As2 O6 Pb1 (No. 162) by PBEsol => mean atomic volume 12.8 Å3/atom
MgCdZn2O4 (Pm) by PBE => average distance from Cd to its 4 nearest neighbors 2.201 angstrom, average distance from Mg to its 4 nearest neighbors 2.019 angstrom
Fe1 Ga2 Pt1 (No. 123) by PBEsol => length of lattice vector a 2.986 angstrom, lattice parameter c 5.892 angstrom, mass per unit volume 12.34 g/cc, mean nearest-neighbour (NN) spacing 2.536 angstrom, smallest interatomic separation 2.493 angstrom
SnSiGe2 (R3m), Bi substituting for Sn, under +3% of biaxial strain in the (0001) plane ({111} on the underlying cubic axes), 1 in 7 by PBEsol (remark: doubtful: it includes the strain energy of another functional's geometry) => substitutional energy 0.67 eV
Au7 Cs4 Sn2 (No. 166) by PBEsol => mean density of states in a window of roughly ±0.4 eV centred on E$_{F}$ 0.265 states/eV per atom
ordered Sn$_{0.5}$Ge$_{0.5}$Te (No. 123), v$_\text{Sn}^{0}$, 32-atom cell, from the pure elements by r2SCAN (remark: doubtful: it includes the strain energy of another functional's geometry) => E$_{f}$ 0.13 eV
C2 Sc1 Ta1 (No. 166), Pb$_\text{Ta}$, 1 in 7 by PBEsol => length of lattice vector a 3.212 angstrom, lattice parameter c 15.81 angstrom, average bond length at the dopant site (6 nearest neighbors) 2.369 angstrom, ΔV/V (per-atom volumes) 2.762 %
rock-salt MgSe (Fm-3m), (001) surface, 8.2 Å film by PW91 (remark: doubtful: it includes the strain energy of another functional's geometry) => surface energy 0.38 J/m^2
Al3 As2 P1 (No. 119) by r2SCAN => theoretical minimum direct band gap 2.180 eV
Ge2 Sc1 V1 (No. 31), (100) face, 5.6 Å film by PET-OMat-S (machine-learned potential) => surface energy 1.10 J/m^2
HAlO2 (Pa-3) by PBE => theoretical band gap 5.49 eV
r-BN (R3m), sheet, 1 layer by LDA => electron affinity (EA) 1.49 eV; vs lab value: BN (cubic, F-43m): electron affinity = -0.3 eV
HfTaCN (R3m) by PBEsol => mean density of states in a window of roughly ±0.2 eV centred on E$_{F}$ 0.289 states/eV per atom, average Fermi velocity 7.847 10⁵ m/s
yttrium oxide (Y$_{2}$O$_{3}$) (No. 11) by HSEsol => theoretical band gap 4.26 eV; vs lab value: Y2O3 (Ia-3): band gap = 5.6 eV (approximate value)
As1 Na1 Zn1 (No. 129), Na$_\text{As}^{0}$, under +2.25% of biaxial strain in the (001) plane, 24-atom cell, from the pure elements by PBEsol => E$_{f}$ 2.62 eV
Bi3 Sb1 Se3 Te3, atomically thin sheet by SevenNet-0+D3(BJ) (machine-learned potential) => enthalpy of formation -0.21 eV/atom
Br2 Cl3 Cs3 I1 Rb3 (No. 35) by HSE06 => theoretical band gap 5.41 eV
GaB2N2As (Cm), neutral N vacancy (4-fold site), 36-atom cell by LDA (remark: doubtful) => cell spin magnetic moment 0.250 μB, max. atomic spin moment m$_{s}$ 0.046 μB
Mo1 N2 Ti1 (No. 164), (10$\bar{1}$0) face, 9.8 Å film by LDA => work function φ 4.63 eV
ScAlN2 (P4/mmm), (110) surface, 10.7 Å film by PBE => ionisation energy 3.68 eV
Mn1 Ni1 P1 (No. 62), (010) face, 5.2 Å film by LDA => mean nearest-neighbour (NN) spacing 2.215 angstrom, slab thickness between the outermost nuclei 3.687 angstrom, smallest interatomic separation 2.180 angstrom
Cd2 Mg1 Te4 Zn1 (No. 8), (010) face, 4.6 Å film by PW91 => ionisation energy 5.55 eV
F1 Hf1 N1 (No. 216), Y$_\text{Hf}$, 1 in 16 by PBEsol => cell spin magnetic moment 1 μB, max. atomic spin moment m$_{s}$ 0.090 μB
Ge1 Sb2 Se2 Te2 (No. 160), Ge$_\text{Sb}^{0}$ (next to 3 Sb and 3 Te), 28-atom cell by LDA => theoretical E$_{LUMO}$ − E$_{HOMO}$ 0.000 eV
Bi1 In2 Sb1 (No. 160) by PET-MAD-S 1.6+D3(BJ) (machine-learned potential) => mean atomic volume 36.0 Å3/atom
Ga1 In2 N5 Sc2 (No. 8), S$_\text{N}$ (site 4 of 5), 1 in 15 by r2SCAN+D3(BJ) => substitutional energy 1.67 eV
Cu1 Pt1 (No. 12) by r2SCAN => length of lattice vector a 8.469 angstrom, b 3.835 angstrom, lattice parameter c 5.307 angstrom, mass per unit volume 15.84 g/cc, mean nearest-neighbour (NN) spacing 2.595 angstrom, lattice angle β of the conventional cell 109.3 deg; vs lab value: Cu1 Pt1 (rhombohedral mineral, R-3m): density = 15.63 g/cm³ (calculated from X-ray cell)
alpha-quartz GeO2 (P3121), (0001) surface, 9.6 Å film by LDA => ionisation energy 8.58 eV
palladium diselenide (PdSe$_{2}$) (No. 205), (001) face, 9.4 Å film by PBEsol => work function φ 4.80 eV; vs lab value: PdSe2 (puckered pentagonal layered, Pbca): work function = 4.88 eV (film, 20 layers, Kelvin probe force microscopy)
GaAlP2 (R3m), (11-20) surface, 7.7 Å film by PBEsol => ionisation energy 5.58 eV
rock-salt scandium nitride, Gd$_\text{Sc}$, 1 in 16 by PBE => length of lattice vector a 4.551 angstrom, average bond length at the dopant site (6 nearest neighbors) 2.348 angstrom, ΔV/V (per-atom volumes) 2.250 %
palladium diarsenide (PdAs$_{2}$) (No. 205), (001) face, 6.0 Å film by optB88-vdW (remark: doubtful: the gap is so narrow that the bands may be crossed or inverted) => theoretical minimum direct band gap 0.315 eV